HSE06+D3(BJ) run on NbSe2 [C2/m] finished: cell volume per atom = 19.9 Å^3/atom [observed: NbSe2 (P-6m2): volume = 22.24 Å³/atom (diffraction)]
PET-OMat-S+D3(BJ) (machine-learned potential) run on Ca4Mg2SSe5 [C2/m] finished: cell volume per atom = 23.1 Å^3/atom
hybrid DFT (HSE06) run on Ge₂Si₂C [R3m] finished: cell volume per atom = 16.8 Å^3/atom
hybrid DFT (HSE06) run on Ag₂CuAsSe₄ [I4̄] finished: cell volume per atom = 24.6 Å^3/atom
DFT (PBEsol) run on zinc-blende MgSe [F-43m], +3% biaxial strain in the (001) plane finished: cell volume per atom = 26.5 Å^3/atom
EAM (force field) run on AgAu₂ [C2/m] finished: cell volume per atom = 16.8 Å^3/atom
PET-MAD-S 1.6 (machine-learned potential) run on In₅N₂As₃ [Imm2] finished: cell volume per atom = 22.4 Å^3/atom
MACE-MPA-0 (machine-learned potential) run on perovskite GdScO₃, -3% uniaxial strain along [001] finished: cell volume per atom = 12.6 Å^3/atom [observed: unstrained GdScO3 (Pnma): volume = 12.47 Å³/atom (diffraction)]
PET-OMat-S (machine-learned potential) run on KGeSb [R3m] finished: cell volume per atom = 33.3 Å^3/atom
hybrid DFT (HSE06) run on SnGe₃S₂Se₂ [R3m], at 6 GPa finished: cell volume per atom = 20.5 Å^3/atom
WC run on CaNiGe [P4/nmm] finished: cell volume per atom = 18.6 Å^3/atom
mBEEF run on NbCr₂C₂ [R3̄m] finished: cell volume per atom = 10.3 Å^3/atom
OFR2 run on Li₅H₄F [R3̄m] finished: cell volume per atom = 7.8 Å^3/atom
DFT (PBEsol) run on Sc₃SiTeSe [Imm2] (remark: doubtful: it relaxed to a cell whose proportions differ from the given one's by over 8%) finished: cell volume per atom = 21.3 Å^3/atom
SevenNet-0+D3(BJ) (machine-learned potential) run on TlBiCl₆ [P312] finished: cell volume per atom = 30.3 Å^3/atom
DFT (PBEsol) run on NaAgCdGeO4 [I-4] finished: cell volume per atom = 14.6 Å^3/atom
DFT (LDA) run on Fe₃Se₄ [Fd3̄m], at 5 GPa (remark: doubtful) finished: cell volume per atom = 15.7 Å^3/atom [observed: Fe3Se4 (C2/m) at ambient pressure: volume = 17.70 Å³/atom (diffraction)]
DFT (PBEsol) run on NaLiCdTiO4 [I-4] finished: cell volume per atom = 13.3 Å^3/atom
SOGGA11 run on Ga3AlNAs3 [Pm] finished: cell volume per atom = 19.2 Å^3/atom
optB86b-vdW run on Al2WMo [Fm-3m] finished: cell volume per atom = 15.1 Å^3/atom
SevenNet-0 (machine-learned potential) run on ZrVRu₂ [P4/mmm] finished: cell volume per atom = 15.8 Å^3/atom
DFT (r2SCAN) run on AuAl [P4/nmm] finished: cell volume per atom = 16.7 Å^3/atom
hybrid DFT (HSE06) run on RbAu₂PSe₄ [I222], at 1.5 GPa finished: cell volume per atom = 28.1 Å^3/atom
DFT (r2SCAN) run on Cu₂Al [Fm3̄m] finished: cell volume per atom = 14.9 Å^3/atom